Calculated properties

RuMoSi in F-43m, no. 216 was studied in r2SCAN, where its formation enthalpy equals -0.28 eV per atom.
Within MACE-MPA-0 (machine-learned potential), VWN2 in P-6m2, no. 187 is found to have a formation enthalpy of -0.62 eV per atom.
ordered RuGe0.5Si0.5 in P4/mmm, no. 123 was studied in LDA (remark: doubtful: it includes the strain energy of another functional's geometry), where its formation enthalpy equals -0.48 eV per atom.
Within LAK, SnGe4Pb in I-4m2 (remark: doubtful: it includes the strain energy of another functional's geometry) is found to have a formation enthalpy of 0.15 eV per atom.
CuPtRuNb in P4mm, no. 99 was studied in LDA, where its formation enthalpy equals -0.26 eV per atom.
Rh2CaP2 in I4/mmm, no. 139 was studied in PET-OMAD-S (machine-learned potential), where its formation enthalpy equals -1.05 eV per atom.
zinc blende indium(III) antimonide was studied in PBEsol, where its formation enthalpy equals -0.08 eV per atom. Experiment gives it a formation enthalpy of -30.5 kJ/mol.
Within PBEsol, half-Heusler SnCoTa in F-43m, no. 216 is found to have a formation enthalpy of -0.34 eV per atom.